Calculated properties

| compound | symmetry | case | measured | theory | remark | result |
|---|---|---|---|---|---|---|
| Pt2Pd2GeSi3 | Pm | (001) biaxial strain, ε = +2% | - | rSCAN | - | DOS near E_F (about ±0.2 eV) 0.220 states/eV per atom |
| intermetallic Al2Cu | P-3m1 | (0001) biaxial strain, ε = -2% | unstrained Al2Cu (I4/mcm): volume = 14.96 Å³/atom (diffraction) | PET-OMat-S (machine-learned potential) | - | mean atomic volume 14.3 Å³/atom |
| intermetallic CoNi3Pt8 | Pm-3m | - | - | PBEsol | - | DOS near E_F (about ±0.4 eV) 1.397 states/eV per atom; spin polarization near E_F -39.24 %; maximum local spin moment 2.038 Bohr magnetons |
| intermetallic WMo7 | P2/m | (100) biaxial strain, ε = -1.2% | - | LDA | - | longest center-to-vertex distance in the W coordination polyhedron 2.737 Å; (100) out-of-plane strain 1.321 % |
| hexagonal lanthanum oxysulfide | - | - | volume = 19.70 Å³/atom (diffraction) | PBEsol | - | mean atomic volume 19.2 Å³/atom |
| intermetallic CoAgCu2Al6 | P3m1 | - | - | LDA | - | calculated energy gap 0.00 eV |
| magnesium zinc oxide MgZnO2 | I41/amd | - | - | PBEsol | doubtful | hole conductivity effective mass (directional harmonic mean) 0.821 m_e |
| TiTaGe2Si2 | C2 | - | - | LDA | - | DOS near E_F (about ±0.2 eV) 0.304 states/eV per atom |